DFT results

compound  space group  system  theory  remark  result  observed
LiYPb  No. 216  -  DFT-r2SCAN  -  energy of formation -0.5 eV/atom  -
Mn2FeZnC  No. 123  double counting: fixed, kelvin: 600  PBEsol+DMFT at 600 K with a fixed double counting  -  magnetic ions' share of the states at the poorer edge of the gap by DMFT, taken as 0 if there is no gap or a wide band sets it 0.0 %  -
LuPt3  P63/mmc  -  DFT-PBE  -  density 18.44 g/cm³; energy above competing phases 29 meV/atom; cohesive energy 6.19 eV/atom; states at Fermi level 0.85 per eV per atom  -
Sr2TiSiN4  No. 82  -  DFT-HSE06  -  volume 14 Å³/atom  -
zinc cyanamide (ZnCN2)  No. 122  -  DFT-HSE06  -  calculated band gap 4.9 eV  band gap 4.32 eV (indirect gap)
Cs2Mn3O4  No. 72  -  r2SCAN+rVV10  -  volume 17 Å³/atom  -
UWC2  No. 62  -  DFT-r2SCAN  -  energy of formation -0.4 eV/atom  -
Be2Al2O5  No. 15  -  DFT-PBE  -  density 3.42 g/cm³; cohesive energy 6.11 eV/atom  -
YBS3  No. 33  -  G0W0@r2SCAN  -  calculated excess of the least direct gap over the band gap by G0W0, before the exciton 0.06 eV  -
P2O2F4  No. 4  -  PBE+D3  -  density 2.15 g/cm³  -
RbAgHfTe3  P21/m  -  r2SCAN+rVV10  -  net moment 0.0 μB/atom  -
scheelite-type barium molybdate  -  -  HSE06, on the structure from r2SCAN+U  -  electronic permittivity in HSE06 3.25  -
BaAgSeF  No. 129  -  DFT-HSE06  -  volume 23 Å³/atom  -
KAgO  No. 67  -  vdW-DF3-opt2  -  net moment 0.0 μB/atom  -
TaI4Br  Pmmn  -  r2SCAN+rVV10  -  density 4.81 g/cm³; energy above competing phases 76 meV/atom; cohesive energy 3.16 eV/atom  -
rutile NiF2  P42/mnm  -  DFT-PBE  -  largest atomic moment 1.61 μB; magnetisation 0.00 T; lead of parallel spins over the best other order -59 meV per magnetic atom  ordered moment 2 μB (tetragonal, for Ni, 23 K)
ordered Rb0.5Na0.5BeF3  No. 4  -  DFT-r2SCAN  -  energy of formation -3.3 eV/atom  -
IrZn2  Immm  -  the learned potential PET-MAD, at its own relaxed structure and not DFT's  -  volume in a learned potential, at its own relaxed structure 13.94 Å³ per atom; formation energy in a learned potential, at its own relaxed structures -0.106 eV per atom; energy above rivals in a learned potential, at its own relaxed structures 221 meV per atom  -
ScIn5  No. 69  -  DFT-r2SCAN  -  net moment 0.0 μB/atom  -
FeGe2  I4/mcm  -  DFT-PBEsol  -  net moment 0.0 μB/atom  -
Ca2TeCl2  No. 166  -  DFT-HSE06  -  calculated band gap 3.3 eV  -
diamminenickel(II) iodide (Ni(NH3)2I2)  No. 44  -  HSE06+D3  -  energy of formation -0.5 eV/atom  Ni(NH3)2I2 (phase not stated): formation enthalpy -350 kJ/mol (single crystal)
BaTaNbO6  No. 188  -  PET-MAD, harmonic (on a structure that the potential relaxed and DFT didn't)  -  lowest optical phonon at Γ (negative if imaginary) by a learned potential -45 cm⁻¹; highest phonon at Γ without the LO shift by a learned potential 747 cm⁻¹; lowest phonon among the waves that double the cell (negative if imaginary) by a learned potential -42 cm⁻¹; most imaginary phonon (negative, or 0 if there is none) by a learned potential -45 cm⁻¹; top of the phonon spectrum by a learned potential 764 cm⁻¹  -
Ag17Te2  No. 2  -  r2SCAN+rVV10  -  volume 19 Å³/atom  -
LuPtIn  No. 189  -  DFT-r2SCAN  -  volume 21 Å³/atom  -
MnS2O7  No. 5  double counting: following, kelvin: 600  PBEsol+DMFT at 600 K  -  magnetic ions' share of the states at the poorer edge of the gap by DMFT, taken as 0 if there is no gap or a wide band sets it 3 %; mean lasting moment of the Mn atoms by DMFT 4.9 μB  -
Bi3O4Cl  C2/c  -  r2SCAN+rVV10  -  energy of formation -1.4 eV/atom  -
Na2NiFe2O5  No. 10  -  r2SCAN+U  the magnetic order is undecided  net moment 0.5 μB/atom  -
Cs3Sn2I9  No. 160  -  r2SCAN+rVV10  -  energy of formation -1.1 eV/atom  -
YTiIr  No. 129  -  DFT-PBE  -  volume 21 Å³/atom  -
Ac2Ti2As2O3  No. 139  -  DFT-r2SCAN  -  bulk modulus 91 GPa  -
CdCr2Te4  No. 227  -  DFT-r2SCAN  -  net moment 0.9 μB/atom  -